Computed values

Crystal & Space group & Case & Functional & Remark & Result & expt. \\
\hline
hexagonal Pd$_{2}$Sn & P$\bar{6}$2m, No. 189 & (10$\bar{1}$0) facet, 19.2 Å thick film & r²SCAN+SOC & - & work function φ 4.63 eV & - \\
monoclinic In$_{5}$As$_{3}$S$_{3}$ & Pm, No. 6 & Cd$_\text{In}$ (next to 4 As), 1 of 15 replaced & r²SCAN & - & calculated energy separation between the highest filled and lowest empty states 0.000 eV & - \\
monoclinic KH$_{3}$Cu$_{2}$P$_{2}$O$_{8}$F$_{2}$ & C2/m, No. 12 & neutral v$_\text{O}$ (site 2 of 3), vs. pure elements, 36 atoms/cell & HSE06 & - & E$_{f}$ 4.16 eV & - \\
ThSe2Cl2 & C2/m & - & r²SCAN+D3(BJ) & - & unit-cell parameter a 6.944 Å; b 13.35 Å; lattice parameter c 6.831 Å; volumetric mass density 5.171 g/cm3; mean nearest-neighbour distance 2.615 Å; conventional unit cell angle β 110.8 deg & - \\
Ti2InN & P63/mmc & Mg substituting for In, 1 in 8 & SOGGA11 & - & density of states N(E) averaged over approximately E$_{F}$ ± 0.4 eV 0.577 states/eV per atom & - \\
CsKNiCl5 & Imm2 & - & r²SCAN & - & mean atomic volume 30.5 Å³ per atom & - \\
hexagonal Sn$_{2}$SiGe & P6$_{3}$mc, No. 186 & - & LDA & - & density of states N(E) averaged over approximately E$_{F}$ ± 0.4 eV 0.067 states/eV per atom & - \\
Mg8Ag8Zn15Ga & I-4m2 & - & PBEsol & - & density of states N(E) averaged over approximately E$_{F}$ ± 0.4 eV 0.274 states/eV per atom & - \\
Fr$_{2}$Se & - & (110)-oriented slab, ≈15 Å thick, Fr → Rb substitution at the outermost Fr sites & PBEsol & - & calculated electronic band gap 1.24 eV & - \\
orthorhombic MnSnSb$_{2}$O$_{8}$ & Cmmm, No. 65 & neutral v$_\text{O}$ (next to 1 Mn, 1 Sb and 1 Sn), 24-atom host supercell & HSE06 & not the ground state & density of states N(E) averaged over approximately E$_{F}$ ± 0.4 eV 0.028 states/eV per atom; spin polarization near the Fermi level 70.78 %; total spin moment per cell 10 μB; max. atomic spin moment m$_{s}$ 4.337 μB & - \\
orthorhombic Mg$_{2}$Cd$_{2}$HgTe$_{5}$ & Imm2, No. 44 & (100) facet, 4.6 Å thick film & PBEsol & - & calculated direct band gap 2.127 eV & - \\
tetragonal Ta$_{4}$Ru$_{3}$Al & P4/mmm, No. 123 & (110) facet, 10.6 Å thick film & HSE06 & - & work function φ 4.55 eV & - \\
TaIrSi & Pnma & Bi substituting for Ir, 1 in 8 & PBEsol & - & substitution energy 6.63 eV & - \\
MoSe2 & Pa-3 & - & revTPSS & - & calculated electronic band gap 0.00 eV & MoSe2 (P63/mmc): band gap 1.1 eV (n-type) \\
rhombohedral Y$_{8}$Sb$_{3}$Te$_{4}$S & R$\bar{3}$m, No. 166 & Mn$_\text{Sb}$, 1 of 6 replaced & HSE06 & doubtful: it includes the strain energy of another functional's geometry & substitution energy 5.70 eV & - \\
orthorhombic Ca$_{2}$SiS$_{4}$ & Fddd, No. 70 & (001) facet, 11.2 Å thick film & HSE06 & - & mean nearest-neighbour distance 2.320 Å; slab thickness between the outermost nuclei 9.850 Å; minimum distance between any two atoms 2.120 Å & - \\
hexagonal Fe$_{3}$Sn & P6$_{3}$/mmc, No. 194 & (10$\bar{1}$0) facet, 4.6 Å thick film & PBEsol+SOC & - & total magnetic moment per atom 1.76 μB per atom & - \\
SrH2PbO2Br2 & Cm & (010) surface, 6.0 Å film & HSE06 & - & electron affinity χ 1.79 eV & - \\
MgSn2O3 & Pmm2 & sheet, 2 layers & HSE06+D3 & doubtful & IP 3.63 eV & - \\
tetragonal Sr$_{2}$ZnO$_{2}$I$_{2}$ & I4/mmm, No. 139 & ultrathin sheet, 1-layer slab & rVV10 & - & electron affinity χ 3.97 eV & - \\
ZnBi$_{2}$F$_{12}$ & - & ultrathin sheet & HISS & doubtful & calculated widest band gap in the vicinity of the Fermi level 5.236 eV & - \\
tetragonal Si$_{4}$C & I4$_{1}$/amd, No. 141 & P$_\text{Si}$ (next to 2 C), 1 of 40 replaced & HSE06 & - & substitution energy 0.74 eV & - \\
trigonal PbI$_{2}$ & P3m1, No. 156 & ultrathin sheet, 3-layer stack & HSE06 & - & calculated direct band gap 3.079 eV & PbI2 (R-3m): band gap 2.98 eV (film, 1 layer, scanning tunnelling spectroscopy) \\
tetragonal La$_{2}$Pt$_{3}$Al$_{4}$Sn & P$\bar{4}$m2, No. 115 & Ge$_\text{Sn}$, 1 of 4 replaced & r²SCAN & - & density of states N(E) averaged over approximately E$_{F}$ ± 0.4 eV 0.550 states/eV per atom & - \\
Sc5Pt4Sn & P4/mmm & Ti substituting for Sc (site 3 of 3), 1 in 20 & OFR2 & doubtful: it includes the strain energy of another functional's geometry & substitution energy 1.05 eV & - \\
tetragonal ZrTiAs & I4/mmm, No. 139 & (100) facet, 5.6 Å thick film & HSE06 & - & calculated electronic band gap 0.00 eV & - \\
cubic ZrN & - & Cr$_\text{Zr}$, 12.5% Cr substitution & r²SCAN & - & unit-cell parameter a 4.543 Å; avg. dopant–NN distance (6 neighbors) 2.188 Å; atomic volume change ΔΩ/Ω$_{0}$ -2.817 % & - \\
hexagonal Ta$_{2}$Fe$_{3}$Co & P6$_{3}$/mmc, No. 194 & (10$\bar{1}$0) facet, 8.1 Å thick film & EAM (force field) & - & surface formation energy 2.52 J m-2 & - \\
LaCoPdSb2 & P4/nmm & (110) surface, 4.5 Å film & r²SCAN+rVV10 & - & surface formation energy 1.07 J m-2 & - \\
rhombohedral Ag$_{3}$AsO$_{3}$ & R3c, No. 161 & - & WC & - & m$_{e}$* 1.22 m0 & - \\
Ni4SnGeS8 & F-43m & - & r²SCAN & - & volumetric mass density 4.640 g/cm3; mean nearest-neighbour distance 2.348 Å; unit-cell parameter a 9.923 Å; average distance from Ge to its 4 nearest neighbors 2.379 Å; average distance from Sn to its 4 nearest neighbors 2.450 Å & - \\
rhombohedral MgCd$_{2}$HgTe$_{4}$ & R3m, No. 160 & - & r²SCAN & - & heat of formation -0.60 eV per atom & - \\